First-principles data

Calculations on a Sn dopant on a Ge site (site 1 of 3) in orthorhombic Sc₂Pt₃IrGe₄ (scandium platinum iridium germanide) in C222 (1 in 12) with TM yield a density of states within about 0.4 eV of the Fermi level of 0.444 states/eV per atom.
Calculations on the (11-20) surface of Sr2NiCu3Si2 in P3m1 (10.2 Å film) with HSE06 (remark: doubtful: it includes the strain energy of another functional's geometry) yield a surface energy of 1.06 J/m2.
Calculations on a neutral Ca-site vacancy in tetragonal ordered Cs₀.₅Rb₀.₅CaBi in P4mm (24-atom cell, from the pure elements) with r²SCAN yield a formation energy of 3.55 eV.
With OFR2, we obtain for hexagonal Mn₇P₄ (manganese phosphide) in P-6m2 a density of states within about 0.4 eV of the Fermi level of 0.685 states/eV per atom, a spin polarisation near the Fermi level of -20.80 % and a largest spin moment on one atom of 3.674 μB.
With vdW-DF2, we obtain for a neutral Mn-site vacancy (site 1 of 5) in trigonal intermetallic TiMn₃ in P3m1 (36-atom cell) a density of states within about 0.4 eV of the Fermi level of 1.305 states/eV per atom, a spin polarisation near the Fermi level of 0.33 %, a net spin moment of the cell of 5.501 μB and a largest spin moment on one atom of 2.450 μB.
With PBEsol, we obtain for a Te dopant on a Bi site in monoclinic Bi₂Se₃O₁₀ in C2/c (1 in 4) a net spin moment of the cell of 1 μB and a largest spin moment on one atom of 0.197 μB.
Calculations on the orthorhombic intermetallic NiTi (010) surface in Pnma (6.1 Å film) with mBEEF yield a work function of 4.34 eV.
With HSE06, we obtain for Mg2Pd3Sn3 in P63/mcm a density of states within about 0.4 eV of the Fermi level of 0.295 states/eV per atom.
With PBEsol, we obtain for the (100) surface of Sc4SiTe3 in I4/mmm (14.2 Å film) a surface energy of 0.52 J/m2.
Calculations on Br substituting for Te in AgInSeTe in R3m (1 in 7) with PBEsol yield a substitution energy of -0.59 eV.
Calculations on a (10-10) slab of hexagonal Mg₃Y₃CuGe₂ (magnesium yttrium copper germanide) in P-62m (6.2 Å film) with PBEsol (remark: doubtful) yield a density of states within about 0.2 eV of the Fermi level of 0.607 states/eV per atom.
Calculations on orthorhombic MoBiO₄ (molybdenum bismuth oxide) in Pnc2 with LDA (remark: doubtful: it includes the strain energy of another functional's geometry) yield a formation energy of -1.75 eV/atom.
Calculations on a Cu dopant on a Ru site in rhombohedral VRuCoSi₃ (vanadium ruthenium cobalt silicide) in R3m (1 in 4) with r²SCAN yield a density of states within about 0.4 eV of the Fermi level of 0.545 states/eV per atom.
With WC, we obtain for a neutral Cl vacancy in a sheet of AsSeCl (36-atom cell) a net spin moment of the cell of 0.999 μB and a largest spin moment on one atom of 0.073 μB.
Calculations on the tetragonal intermetallic CuAl₅ (101) surface in P4/mmm (13.6 Å film) with PBEsol yield a work function of 4.03 eV.
With HSE06, we obtain for the trigonal potassium bismuth sulfide (10-10) surface in P-3m1 (10.5 Å film) a calculated smallest direct gap of 2.528 eV. As measured, bulk KBiS2 (alloy, Fm-3m) has a band gap of 1.23 eV (diffuse reflectance).
With HSE06, we obtain for the monoclinic zinc molybdate (010) surface in P2₁/c (10.2 Å film) an ionization energy of 8.74 eV.
With PBEsol, we obtain for the tetragonal intermetallic Ta₅Fe (110) surface in P4/mmm (9.0 Å film) a density of states within about 0.2 eV of the Fermi level of 1.077 states/eV per atom, a spin polarisation near the Fermi level of 2.63 % and a largest spin moment on one atom of 0.917 μB.
With HSE03+SOC, we obtain for the cubic intermetallic HgTl (110) surface in Pm-3m (8.0 Å film) a density of states within about 0.2 eV of the Fermi level of 0.527 states/eV per atom.
Calculations on the (100) surface of Pd2GeSi in P21 (9.8 Å film) with PBEsol yield a mean distance to the nearest neighbour of 2.460 Å, a distance between the film's outermost nuclei of 8.472 Å and a shortest distance between two atoms of 2.384 Å.
Calculations on Ta substituting for Nb in Zr4NbZn3 in P4/mmm (1 in 4) with HSE06 yield a substitution energy of 0.12 eV.
With PBEsol+DMFT, we obtain for a Hf dopant on a Fe site in tetragonal intermetallic FePt₃ in P4/mmm (1 in 8) a largest lasting moment of a d shell in the paramagnet of 2.943 μB and a largest instantaneous moment of a d shell of 3.077 μB.
Calculations on the (0001) surface of Au3Al2 in R-3m (10.3 Å film) with HISS yield a work function of 4.39 eV.
With HSE06, we obtain for the rhombohedral intermetallic Ca₄La (11-20) surface in R-3m (7.6 Å film) a density of states within about 0.2 eV of the Fermi level of 0.954 states/eV per atom.
Calculations on neutral Hg on the Cu site in tetragonal Cu₂HgO₄ (copper mercury oxide) in I4₁/amd (28-atom cell, from the pure elements) with r2SCAN+D4 yield a formation energy of 1.98 eV.
With rVV10, we obtain for a neutral S-site vacancy (site 1 of 10) in trigonal Hf₂Zr₂NbS₁₀ (hafnium zirconium niobium sulfide) in P3m1 (45-atom cell, from the pure elements) a formation energy of 3.56 eV.
Calculations on tetragonal Ti₂Nb₃N₅ (titanium niobium nitride) in I4/mmm with HSE06 yield a calculated band gap of 0.00 eV.
Calculations on a Ni dopant on a Co site (13-fold site) in tetragonal intermetallic Ti₅Co₃ in P4/mmm (1 in 12) with PBEsol yield a substitution energy of 0.11 eV.
With HISS, we obtain for a Pb dopant on a vanadium site in tetragonal MgV₂O₄ (magnesium vanadium oxide) in I4₁/amd (1 in 8) a net spin moment of the cell of 1 μB and a largest spin moment on one atom of 1.673 μB.
With PBEsol, we obtain for a neutral Cs vacancy in Cs2NiCl5 in I4mm (32-atom cell) a net spin moment of the cell of 3 μB and a largest spin moment on one atom of 0.543 μB.
With PBEsol, we obtain for Ge substituting for Sn (site 2 of 3) in MgLa2Sn8 in Cmmm (1 in 24) a density of states within about 0.4 eV of the Fermi level of 0.531 states/eV per atom.
With r²SCAN, we obtain for monoclinic PtV₂Se₆ (platinum vanadium selenide) in C2/m a density of states within about 0.2 eV of the Fermi level of 0.377 states/eV per atom, a spin polarisation near the Fermi level of 60.64 % and a largest spin moment on one atom of 1.365 μB.